Simulation summary

With HSE06, we obtain for Lu2N in R-3m a lowest q = 0 optical phonon frequency ν_opt (minus sign if imaginary) of 102.4 cm-1.

With PBEsol, we obtain for BaSr2CaSe4 in P2/m (remark: doubtful) a CBM effective mass of 0.38 m₀.

With optB88-vdW, we obtain for Hf4InN4 in I4/m a formation enthalpy of -1.44 eV atom⁻¹.

Calculations on Cd2ZnS2Te in Imm2 with vdW-DF2 (remark: doubtful: the gap is so narrow that the bands may be crossed or inverted) yield a calculated bandgap energy of 0.07 eV.

With r2SCAN+D3(BJ), we obtain for TiHf2Sc6Mg3 in Cmmm an average volume per atom of 22.5 A^3/atom.

With PBEsol, we obtain for CuAg9 in P4/mmm (remark: without LO-TO splitting) an ω_max(Γ) of 198 cm-1.

Calculations on Ta3NbTi2C6 in P3m1 with PBEsol yield a room-temperature resistivity of 18.6 μΩ cm.

With PBEsol+DMFT, we obtain for VGeAs in I4mm (lattice fixed to that of NbGeAs) a largest screened d-shell local moment in the paramagnetic phase of 0.420 Bohr magnetons, a maximum short-time (τ = 0) d-shell moment of 1.979 Bohr magnetons and a quasiparticle mass enhancement factor m*/mb of 1.392.

With r2SCAN, we obtain for Al2Ru4WTi in P4/mmm a density of states within about 0.2 eV of the Fermi energy of 0.065 states/eV per atom.

With r2SCAN, we obtain for Cu2B2STe2Se in C2 a direction-averaged hole mass mh (harmonic mean) of 0.306 m₀, an ω_max(Γ) of the simulation cell of 591.2 cm-1 and a formation energy referenced to the C2 phases of Cu2B2SSe3 and Cu2B2STe3 of 20.09 meV per atom.

Calculations on Fe2RhRuSr2Si4 in C222 with LDA (remark: doubtful: it includes the strain energy of another functional's geometry) yield a formation enthalpy of -0.64 eV atom⁻¹.

Calculations on CsAuSe in Cmcm with PBEsol (remark: without LO-TO splitting) yield an ω_max(Γ) of 234 cm-1.

With HSE06, we obtain for YP5 in P21/m (uniaxially strained by +0.8% along [010]) a calculated bandgap energy of 0.70 eV.

With GW (G0W0 from r2SCAN), we obtain for wurtzite ZnTe in P63mc a calculated smallest direct gap of 2.489 eV. When ZnTe (P63mc) is measured, the band gap is 2.3 eV (nanostructure, micro-photoluminescence of single nanowires at room temperature).

Calculations on Cs2KCdF6 in C2/m with SevenNet-0 (machine-learned potential) yield a lowest q = 0 optical phonon frequency ν_opt (minus sign if imaginary) of -30.13 cm-1.

Calculations on GaInTe2 in R3m with r2SCAN+D3(BJ) yield a calculated smallest direct gap of 0.805 eV.

Calculations on ScW5 in Cmmm with HSE03+SOC yield an average volume per atom of 16.4 A^3/atom.

With r2SCAN, we obtain for RhLiNa2Cl6 in R3 (uniaxially strained by -0.8% along [0001]) an average volume per atom of 23.5 A^3/atom.

With r2SCAN, we obtain for SnInAg10 in C2/m (-3% (001) biaxial strain) a calculated bandgap energy of 0.00 eV.

Calculations on SbSe2S3F in P1 with rVV10 yield a direction-averaged hole mass mh (harmonic mean) of 0.587 m₀, a polycrystalline shear modulus in the Voigt-Reuss-Hill approximation of 8.63 GPa, an E_VRH of 22.41 GPa and a Poisson's ratio (Hill) of 0.298.

Calculations on Co3CuAl2 in P4mm (+3% biaxial strain in the (001) plane, other dimensions held) with r2SCAN yield a lowest q = 0 optical phonon frequency ν_opt (minus sign if imaginary) of 126.8 cm-1.

With PBEsol, we obtain for Zn3Ca2SrBa6 in Cmm2 (-1.5% (001) biaxial strain) a density of states within about 0.4 eV of the Fermi energy of 1.160 states/eV per atom, a total energy per atom referenced to zero strain of 1.974 meV per atom and a mean in-plane stress σ∥ (positive = tensile) of -0.511 GPa.

Calculations on Ir3Rb2CsS6 in Cm (+2% (001) biaxial strain) with HSE06 yield a calculated smallest direct gap of 2.479 eV, a total energy per atom referenced to zero strain of 10.25 meV per atom and a mean in-plane stress σ∥ (positive = tensile) of 3.734 GPa.

With r2SCAN, we obtain for LaNi4Ag in F-43m an average volume per atom of 14.7 A^3/atom.

With PBEsol, we obtain for TaTi4VC3 in P3m1 a density of states within about 0.2 eV of the Fermi energy of 1.014 states/eV per atom, a spin polarization near EF of 0.24 % and a largest local spin magnetic moment μ_spin of 0.112 Bohr magnetons.

Calculations on Au2HgSiTe4 in I-42m with r2SCAN yield a formation enthalpy of -0.07 eV atom⁻¹.

Calculations on TiMgO3 in C2/m with SCAN+rVV10 (remark: doubtful) yield a CBM effective mass of 1.56 m₀.

With PBEsol, we obtain for RhMoTiTa in P4mm a density of states within about 0.2 eV of the Fermi energy of 0.554 states/eV per atom, an average band velocity magnitude at EF of 3.054 10⁵ m/s, a polycrystalline shear modulus in the Voigt-Reuss-Hill approximation of 72.27 GPa, an E_VRH of 195.7 GPa, a C11 of 336.8 GPa and a C12 of 189.1 GPa.

With PBEsol, we obtain for AgTiCl6 in P-1 an average volume per atom of 25.4 A^3/atom.

With PBEsol+DMFT, we obtain for GaTi2N in R-3m a largest screened d-shell local moment in the paramagnetic phase of 0.101 Bohr magnetons, a maximum short-time (τ = 0) d-shell moment of 1.549 Bohr magnetons and a quasiparticle mass enhancement factor m*/mb of 1.195.

With N12-SX, we obtain for Sb4S5 in P21 (2 GPa) a calculated bandgap energy of 1.69 eV.

Calculations on smithsonite (ZnCO3) (-3% biaxial (11-20) strain at constant perpendicular cell length) with PET-MAD-S 1.6 (machine-learned potential) yield a total energy per atom referenced to zero strain of 16.50 meV per atom and a mean in-plane stress σ∥ (positive = tensile) of -10.19 GPa.